DFT results

crystal & space group & case & method & remark & result & observed \\
\hline
CdTiSO$_6$ & P312, trigonal & - & mTASK & - & mean electron effective mass 0.82 m_e & - \\
TaMo$_2$N$_3$ & Amm2, orthorhombic & - & BLYP & doubtful: it includes the strain energy of another functional's geometry & formation energy -0.67 eV/atom & - \\
cupric sulfide & P6$_3$mc, hexagonal & - & PET-OMat-S (machine-learned potential) & - & volume 17.6 Å³/atom & CuS (P63/mmc): volume = 17.01 Å³/atom (diffraction) \\
CoZnSb & F-43m & - & MACE-MPA-0 (machine-learned potential) & - & shear modulus (Hill average) 30.47 GPa; Young's modulus (Hill average) 82.18 GPa; elastic constant C11 124.2 GPa; elastic constant C12 73.69 GPa; elastic constant C44 34.54 GPa; Poisson's ratio (Hill average) 0.349 & - \\
HfAu$_5$Al & P4/mmm, tetragonal & - & SevenNet-0 (machine-learned potential) & doubtful: it relaxed to a cell whose proportions differ from the given one's by over 8% & formation energy -0.41 eV/atom & - \\
zirconium(IV) nitride & R$\bar{3}$m, rhombohedral & - & PBEsol & without LO-TO splitting & highest zone-center phonon frequency 684 cm-1 & - \\
KSrP & F$\bar{4}$3m, cubic & - & rSCAN & - & calculated smallest direct gap 1.760 eV & - \\
Sc$_3$AuO$_6$ & P$\bar{1}$, triclinic & - & r2SCAN & - & hole mass (harmonic mean over directions) 1.761 m_e & - \\
Si$_2$CSn & Fmm2, orthorhombic & under biaxial strain of -3% in the (010) plane & PET-OMAD-S (machine-learned potential) & - & lowest optical phonon at the zone centre (negative if imaginary) 137.1 cm⁻¹ & - \\
Ti4ZrRh & P4/mmm & - & HISS & - & volume 17.2 Å³/atom & - \\
Mg$_5$ZnO$_6$ & P$\bar{6}$m2, hexagonal & - & LDA & - & formation energy -2.91 eV/atom & - \\
ottemannite (Sn2S3) & Pnma & +1.5% uniaxial strain along [010] & PET-MAD-S 1.6 (machine-learned potential) & - & lowest optical phonon at the zone centre (negative if imaginary) 29.75 cm⁻¹ & - \\
SrSn$_4$ & I4/mmm, tetragonal & - & LDA & doubtful: it includes the strain energy of another functional's geometry & formation energy -0.27 eV/atom & - \\
SrBe$_2$PAs & I4mm, tetragonal & - & HSE06 & - & volume 17.5 Å³/atom & - \\
LaPd$_3$Au$_2$ & P6/mmm, hexagonal & cell parameters taken from SrPd$_3$Au$_2$ & WC & - & density of states within about 0.2 eV of the Fermi level 0.399 states/eV per atom & - \\
KAgSbCl$_6$ & C2, monoclinic & cell parameters taken from KAgBiCl$_6$ & r2SCAN & - & mean distance to the nearest neighbour 2.621 Å; mean distance from the Sb site to its 6 nearest neighbours 2.542 Å & - \\